Within DFT (r2SCAN), ScSiGeTaO8 (I-4m2) (+0.8% biaxial strain in the (001) plane) is found to have a mean atomic volume of 11 Å³ per atom.
Within DFT-PBEsol, trigonal Al2CrTi3C2 (P3m1, #156) is found to have a mean atomic volume of 13 Å³ per atom.
Within DFT-PBEsol, FeRu4In5 (P4/mmm) (at 5 GPa) is found to have a mean atomic volume of 16 Å³ per atom.
tetragonal Au3Pd4Nb (I4/mmm, #139) was studied in PET-OMat-S (machine-learned potential), where its mean atomic volume equals 17 Å³ per atom.
Within MACE-MPA-0 (machine-learned potential), rhombohedral VTi3S6 (R-3, #148) is found to have a mean atomic volume of 17 Å³ per atom.
SbGa3Se4Te2 (Cm) was studied in DFT-PBEsol, where its mean atomic volume equals 28 Å³ per atom.
Within hybrid DFT (HSE06), orthorhombic Al2GaInAu4S8 (Amm2, #38) is found to have a mean atomic volume of 22 Å³ per atom.
Within DFT (LDA), MgCu4Sn-type Ni4YMg is found to have a mean atomic volume of 13 Å³ per atom.
monoclinic In6SnNi2Pd (Pm, #6) was studied in SevenNet-0 (machine-learned potential) (remark: doubtful: it relaxed to a cell whose proportions differ from the given one's by over 8%), where its mean atomic volume equals 21 Å³ per atom.
wurtzite AlN was studied in HISS, where its mean atomic volume equals 10 Å³ per atom. Experimentally, it has a volume of 10.43 Å³/atom (diffraction).
Within PET-MAD-S 1.6+D3(BJ) (machine-learned potential), trigonal AlGa7Se5S3 (P3m1, #156) is found to have a mean atomic volume of 23 Å³ per atom.
cubic GaIrTiCa (F-43m, #216) was studied in DFT (r2SCAN), where its mean atomic volume equals 17 Å³ per atom.
Within PET-OMat-S+D3(BJ) (machine-learned potential), triclinic C6H12N2PdS4 (P-1, #2) (under biaxial strain of -3% in the (100) plane) (remark: doubtful: it relaxed to a cell whose proportions differ from the given one's by over 8%) is found to have a mean atomic volume of 11 Å³ per atom.
Within SevenNet-0 (machine-learned potential), orthorhombic Sn2Nb (Fddd, #70) (under 2 GPa pressure) is found to have a mean atomic volume of 22 Å³ per atom. Measurements on Sn2Nb (Fddd) at ambient pressure find a volume of 22.19 Å³/atom (diffraction).
CoIn2 (Fddd) (-1.5% uniaxial strain along [001]) was studied in DFT-PBEsol, where its mean atomic volume equals 18 Å³ per atom. When unstrained CoIn2 (Fddd) is measured, the volume is 18.46 Å³/atom (diffraction).
Within PBEsol+D3(BJ), hexagonal Sn4C2TeSe (P-6m2, #187) (under 9 GPa pressure) (remark: doubtful: it relaxed to a cell whose proportions differ from the given one's by over 8%) is found to have a mean atomic volume of 18 Å³ per atom.
rhombohedral Ru5Ta2 (R-3m, #166) was studied in DFT-PBEsol, where its mean atomic volume equals 15 Å³ per atom.
monoclinic NbMoAs3 (C2/m, #12) (under biaxial strain of -1.6% in the (100) plane) was studied in DFT-PBEsol, where its mean atomic volume equals 17 Å³ per atom.
monoclinic C18H16O4S2 (P2_1/c, #14) (under 4 GPa pressure) was studied in HSE06+D3, where its mean atomic volume equals 8 Å³ per atom. Experimentally, C18H16O4S2 (P21/c) at ambient pressure has a volume of 10.39 Å³/atom (293 K, diffraction).
Fe4Pt6CoNi (P4/mmm) (at 8 GPa) was studied in DFT-PBEsol, where its mean atomic volume equals 13 Å³ per atom.
Within SevenNet-l3i5 (machine-learned potential), tetragonal Ni2NbSi2 (I4/mmm, #139) is found to have a mean atomic volume of 13 Å³ per atom.
Within SG4, tetragonal AgTi (P4/mmm, #123) is found to have a mean atomic volume of 16 Å³ per atom. In experiments on it, the volume is 17.17 Å³/atom (diffraction).
tetragonal Pt2Fe3 (I4/mmm, #139) was studied in PET-OMat-S (machine-learned potential), where its mean atomic volume equals 13 Å³ per atom.
Within DFT-PBEsol, B2 RuV (Pm-3m, #221) ([111] axis strained uniaxially by -1.2%) is found to have a mean atomic volume of 13 Å³ per atom. As measured, unstrained RuV (Pm-3m) has a volume of 13.37 Å³/atom (diffraction).